compound  symmetry  system  functional  result  experiment
Al3InSc4N8  No. 12  +1% uniaxial strain along [100]  GGA-PBE  unit cell dimension a 13.82 Å; lattice constant b 3.070 Å; c 10.31 Å; theoretical density 4.755 g/cm³; mean NN distance 2.130 Å; shortest Al nearest-neighbour distance 2.053 Å  -
W5Mo  Cmmm  -  GGA-PBE  unit cell dimension a 3.177 Å; lattice constant b 4.500 Å; c 13.50 Å; theoretical density 17.46 g/cm³; mean NN distance 2.751 Å  -
InYBa2Se5  No. 36  -0.5% biaxial strain in the (001) plane  r2SCAN meta-GGA  unit cell dimension a 4.267 Å; lattice constant b 18.90 Å; c 13.50 Å; theoretical density 5.329 g/cm³; mean NN distance 2.810 Å; shortest Ba nearest-neighbour distance 3.273 Å  InYBa2Se5 (Cmc21): a = 4.252, b = 18.74, c = 13.271 Å (153 K, diffraction, on the paper's own axes)
AlBP2  Pm  -  GGA-PBE  unit cell dimension a 6.208 Å; lattice constant b 3.529 Å; c 8.848 Å; theoretical density 2.563 g/cm³; mean NN distance 2.085 Å; β angle of the conventional unit cell 90.40 °  -
Mn2CoNiP2  Pmn21  +3% biaxial strain in the (001) plane  GGA-PBEsol  unit cell dimension a 3.514 Å; lattice constant b 5.948 Å; c 6.484 Å; theoretical density 7.093 g/cm³; mean NN distance 2.214 Å; shortest Co nearest-neighbour distance 2.148 Å  -
CdZnSnGeO6  R3  -  GGA-PBEsol  unit cell dimension a 5.260 Å; c 14.33 Å; theoretical density 6.748 g/cm³; mean NN distance 1.976 Å; shortest O nearest-neighbour distance 1.917 Å; longest O–X distance (X = first-shell neighbor) 2.281 Å  -
TiZrPb2O6  No. 38  -  GGA-PBEsol  unit cell dimension a 4.015 Å; lattice constant b 7.998 Å; c 8.388 Å; theoretical density 8.007 g/cm³; mean NN distance 2.034 Å  -
Ga2AgNaS4  No. 12  at 1 GPa  GGA-PBEsol  unit cell dimension a 14.25 Å; lattice constant b 3.538 Å; c 6.101 Å; theoretical density 4.705 g/cm³; mean NN distance 2.518 Å  -
SnInNi2  No. 99  at 4 GPa  GGA-PBEsol  unit cell dimension a 3.424 Å; c 5.296 Å; theoretical density 9.385 g/cm³; mean NN distance 2.503 Å  -
MnLi2Cl4  No. 69  +3% biaxial strain in the (001) plane  GGA-PBE  unit cell dimension a 7.483 Å; lattice constant b 7.485 Å; c 10.20 Å; theoretical density 2.448 g/cm³; mean NN distance 2.491 Å; shortest Li nearest-neighbour distance 2.550 Å  -
Hf2CaSrO6  No. 123  at 12 GPa  GGA-PBE  unit cell dimension a 5.705 Å; c 4.033 Å; theoretical density 7.346 g/cm³; mean NN distance 2.183 Å; shortest Hf nearest-neighbour distance 2.017 Å; longest Hf–X distance (X = first-shell neighbor) 2.017 Å  -
CaMg2PBi  P3m1  +2.4% biaxial strain in the (11-20) plane  GGA-PBEsol  unit cell dimension a 4.533 Å; c 7.429 Å; theoretical density 4.214 g/cm³; mean NN distance 2.768 Å; shortest Mg nearest-neighbour distance 2.633 Å; longest Mg–X distance (X = first-shell neighbor) 2.836 Å  -
Pt5SSe6Te3  No. 156  +1% biaxial strain in the (0001) plane  r2SCAN+D3(BJ)  unit cell dimension a 3.846 Å; theoretical density 9.570 g/cm³; mean NN distance 2.565 Å; shortest Pt nearest-neighbour distance 2.480 Å; longest Pt–X distance (X = first-shell neighbor) 2.657 Å  -
ZnCdO2  No. 160  -  GGA-PBE  unit cell dimension a 3.428 Å; c 17.23 Å; theoretical density 5.962 g/cm³; mean NN distance 2.049 Å  -
AlGa3O6  No. 8  -2% uniaxial strain along [010]  GGA-PBEsol  unit cell dimension a 12.33 Å; lattice constant b 2.964 Å; c 5.765 Å; theoretical density 5.381 g/cm³; mean NN distance 1.833 Å; shortest Al nearest-neighbour distance 1.777 Å  -
NiAs-type SnPt  -  -  r2SCAN meta-GGA  unit cell dimension a 4.141 Å; c 5.481 Å; theoretical density 12.80 g/cm³; mean NN distance 2.748 Å; shortest Sn nearest-neighbour distance 2.756 Å; longest Sn–X distance (X = first-shell neighbor) 2.756 Å  a = 4.11 Å (NiAs type), density 13.18 g/cm³ (niggliite, nickeline group)
BiSbSe2Te  -  sheet  GGA-PBEsol  unit cell dimension a 4.139 Å; mean NN distance 2.886 Å; separation of the outermost nuclei along the surface normal 7.185 Å; shortest Sb nearest-neighbour distance 2.801 Å; longest Sb–X distance (X = first-shell neighbor) 3.129 Å  -
LiAgO  I4/mmm  -  GGA-PBE  unit cell dimension a 9.279 Å; c 3.815 Å; theoretical density 5.291 g/cm³; mean NN distance 1.999 Å  -
Co6TaGeSi  P-6  spins ferromagnetic  GGA-PBEsol  unit cell dimension a 6.703 Å; c 2.647 Å; theoretical density 10.24 g/cm³; mean NN distance 2.381 Å  -
Cs2ClBr  No. 123  -  GGA-PBEsol  unit cell dimension a 4.153 Å; c 8.325 Å; theoretical density 4.408 g/cm³; mean NN distance 3.578 Å; shortest Cs nearest-neighbour distance 3.556 Å; longest Cs–X distance (X = first-shell neighbor) 4.313 Å  -
Nb2HfNiO8  No. 3  -  PBE+U  unit cell dimension a 4.810 Å; lattice constant b 5.785 Å; c 5.126 Å; β angle of the conventional unit cell 90.50 °  -
TiSeO4  No. 10  at 7.5 GPa  GGA-PBEsol  unit cell dimension a 4.597 Å; lattice constant b 3.000 Å; c 4.588 Å; theoretical density 5.008 g/cm³; mean NN distance 1.951 Å; average distance from the Ti site to its 6 nearest neighbors 1.948 Å  -
PbSiGe2  No. 115  P222 order  GGA-PBE  unit cell dimension a 4.267 Å; c 5.947 Å; theoretical density 5.839 g/cm³; mean NN distance 2.548 Å  -
ilmenite AgSbO3  -  -  GGA-PBE  unit cell dimension a 5.419 Å; c 16.98 Å; theoretical density 6.405 g/cm³; mean NN distance 2.100 Å  a = 5.323, c = 16.698 Å (ilmenite, powder)
rhombohedral perovskite CsGeI3  -  +1% biaxial strain in the (11-20) plane  GGA-PBEsol  unit cell dimension a 8.318 Å; c 10.61 Å; theoretical density 4.633 g/cm³; mean NN distance 3.032 Å; shortest I nearest-neighbour distance 2.761 Å; longest I–X distance (X = first-shell neighbor) 2.766 Å  unstrained CsGeI3 (R3m): a = 8.358, c = 10.61 Å (293 K, diffraction)
TaMnGe4  C2/m  +2.4% uniaxial strain along [010]  GGA-PBEsol  unit cell dimension a 8.817 Å; lattice constant b 3.397 Å; c 6.413 Å; theoretical density 9.760 g/cm³; mean NN distance 2.638 Å; shortest Mn nearest-neighbour distance 2.612 Å  -
InMn3C  No. 221  no spin  GGA-PBEsol  unit cell dimension a 3.840 Å; theoretical density 8.556 g/cm³; mean NN distance 2.079 Å  InMn3C (Pm-3m): a = 3.997 Å (room-temperature powder XRD)
PbSiS3  No. 161  -1% uniaxial strain along [0001]  GGA-PBEsol  unit cell dimension a 6.612 Å; c 21.05 Å; theoretical density 4.145 g/cm³; mean NN distance 2.218 Å; shortest S nearest-neighbour distance 2.047 Å; longest S–X distance (X = first-shell neighbor) 2.047 Å  -
cubic perovskite ZrBaO3  -  +2% biaxial strain in the (111) plane  GGA-PBE  unit cell dimension a 4.266 Å; theoretical density 5.920 g/cm³; mean NN distance 2.303 Å; shortest O nearest-neighbour distance 2.133 Å; longest O–X distance (X = first-shell neighbor) 2.133 Å; (111) out-of-plane strain -1.363 %  unstrained ZrBaO3 (Pm-3m): density 6.26 g/cm³ (pycnometry); unstrained ZrBaO3 (cubic perovskite, Pm-3m): a = 4.19 Å (295 K, powder XRD)
Tl2Ga2Se3Te  P3m1  +1.2% uniaxial strain along [11-20]  PBE+D3(BJ)  unit cell dimension a 4.022 Å; c 16.29 Å; theoretical density 6.587 g/cm³; mean NN distance 2.643 Å; shortest Tl nearest-neighbour distance 2.713 Å; longest Tl–X distance (X = first-shell neighbor) 2.867 Å  -
NaLi2H3  P-3m1  -2% uniaxial strain along [11-20]  GGA-PBEsol  unit cell dimension a 3.020 Å; c 7.438 Å; theoretical density 1.142 g/cm³; mean NN distance 2.088 Å; shortest Li nearest-neighbour distance 2.050 Å; longest Li–X distance (X = first-shell neighbor) 2.095 Å  -
Ga2PAs  No. 156  P3m1 order with 33% unlike pairs  r2SCAN meta-GGA  unit cell dimension a 3.930 Å; c 19.25 Å; theoretical density 4.748 g/cm³; mean NN distance 2.386 Å  -